Calculated properties

With MACE-MPA-0 (machine-learned potential), we obtain for tetragonal CoRuCu in I4mm a c44 of 108.9 GPa, an isotropic Poisson ratio (VRH) of 0.298, a vL (polycrystal) of 5.439 km/s, a polycrystalline transverse sound velocity of 2.916 km/s and a θD from elastic constants of 420.4 K.
Calculations on tetragonal ordered PbZr0.5Ti0.5O3 in P4/mmm with PBE0 yield a theoretical band gap Eg of 3.58 eV.
With PET-MAD-S 1.6 (machine-learned potential), we obtain for hexagonal Li9Ge4 in P63/mmc a G_Hill of 26.79 GPa, an E_Hill of 62.82 GPa, a c11 of 69.88 GPa, a c12 of 24.70 GPa, a c13 of -3.09 GPa and a c33 of 111.3 GPa.
With mBJ, we obtain for tetragonal lutetium niobate (LuNbO4) in P-4m2 (remark: doubtful) a CBM effective mass of 0.89 m0.
With rVV10, we obtain for a two-dimensional (2D) nanosheet of GeSb2S2Te2 (-0.8% biaxial strain in its plane) (remark: doubtful) an ionization energy of 6.33 eV.
Measurements on AgGaTe2 (I-42d) find a volume of 29.51 Å³/atom (diffraction). Calculations on AgGaTe2 in Pmn21 with DFT-PBEsol yield a mean atomic volume of 30.1 Å³/atom.
In experiments on BaZrO3 (Pm-3m), the smallest direct gap is 4.89 eV (cubic perovskite, UV-visible transmittance). Calculations on cubic barium zirconate in Pm-3m (started as R3m) with HSE06@PBE yield a theoretical smallest direct gap of 5.232 eV.
Calculations on orthorhombic ordered Ga0.8Al0.2As0.8Sb0.2 in Imm2 (-3.6% uniaxial strain along [001]) with DFT-PBEsol yield an elastic strain energy of 6.638 meV atom⁻¹ and a uniaxial stress (tension positive) of -2.320 GPa.